Simulation summary

Calculations on GaB3P4 (No. 215) with PET-MAD-S 1.6 (machine-learned potential) yield a compression modulus of 141 GPa.
When unstrained BP (zinc blende, F-43m) is measured, the highest zone-centre phonon is 794 cm⁻¹ (300 K, Raman scattering). With PBEsol, we obtain for zinc-blende BP (F-43m) (+0.5% uniaxial strain along [111]) (remark: without LO-TO splitting) a highest-frequency Γ mode without LO–TO splitting of 811 cm⁻¹.
With PBEsol, we obtain for CoPtNiAl3 (No. 99) an intrinsic resistivity at 300 K of 11.6 micro-ohm cm.
Calculations on SrLa (No. 123) with r2SCAN (remark: doubtful: it includes the strain energy of another functional's geometry) yield a ΔH_mix from the Fm-3m end members Sr and La of 198.7 meV/atom.
In the lab, TiPdGe (P-62m) shows a volume of 15.52 Å³/atom (293 K, diffraction). With LDA, we obtain for TiPdGe (No. 216) a V/N of 16.5 A^3/atom.
Calculations on TiTaN2 (No. 164) with PBEsol yield a ΔH_f of -1.37 eV per atom.
With RPBE, we obtain for TaRhW2 (No. 123) an electronic density of states near the Fermi level (within about 0.2 eV) of 1.030 states/eV per atom and a ⟨v_F⟩ of 3.856 10⁵ m/s.
When PtSb2 (Pa-3) is measured, the C11 is 260 GPa (pyrite, single crystal, 298 K, ultrasonic pulse-echo), the C12 is 68 GPa (pyrite, single crystal, 298 K, ultrasonic pulse-echo) and the C44 is 59 GPa (pyrite, single crystal, 298 K, ultrasonic pulse-echo). With PBEsol, we obtain for pyrite-type PtSb2 (Pa-3) an electronic density of states near the Fermi level (within about 0.4 eV) of 0.176 states/eV per atom, a Hill shear modulus of 61.70 GPa, an E_Hill of 158.3 GPa, a C11 of 235.7 GPa, a C12 of 64.37 GPa and a C44 of 49.42 GPa.
Calculations on ordered Na1.75Li0.25S (No. 215) with PBEsol yield a shear sound speed (polycrystalline) of 3.027 km s⁻¹ and a Debye temperature Θ_D from the average sound velocity of 357.5 K.
Calculations on RhPtRuAl3 (P4mm) with PET-OMat-S (machine-learned potential) yield a compression modulus of 190 GPa.
Calculations on ZrWTi2C4 (No. 119) with PBEsol yield an electronic density of states near the Fermi level (within about 0.2 eV) of 0.316 states/eV per atom, a Hill shear modulus of 205.5 GPa, an E_Hill of 498.8 GPa, a C11 of 622.6 GPa, a C12 of 120.9 GPa and a C13 of 123.8 GPa.
With PBEsol, we obtain for SrCu2P2 (I4/mmm) a lowest zone-center optical phonon frequency (negative if imaginary) of -47.16 cm⁻¹.